Simulation summary

B3 BeSe | RPBE | calculated minimum direct band gap: 4.17 eV [experiment: smallest direct gap = 5.5 eV (zincblende, direct gap at zone centre)]
orthorhombic Ba2GdInSe5 in Cmc2_1, orthorhombic, geometry: r2SCAN-rVV10 | HISS | calculated minimum direct band gap: 2.36 eV [experiment: band gap = 2.24 eV (diffuse reflectance)]
KYbSiS4 in P21 | PBE0 | calculated minimum direct band gap: 2.91 eV
Hg3AsS4Br in P63mc, on the r2SCAN structure | QSGW | calculated minimum direct band gap: 3.31 eV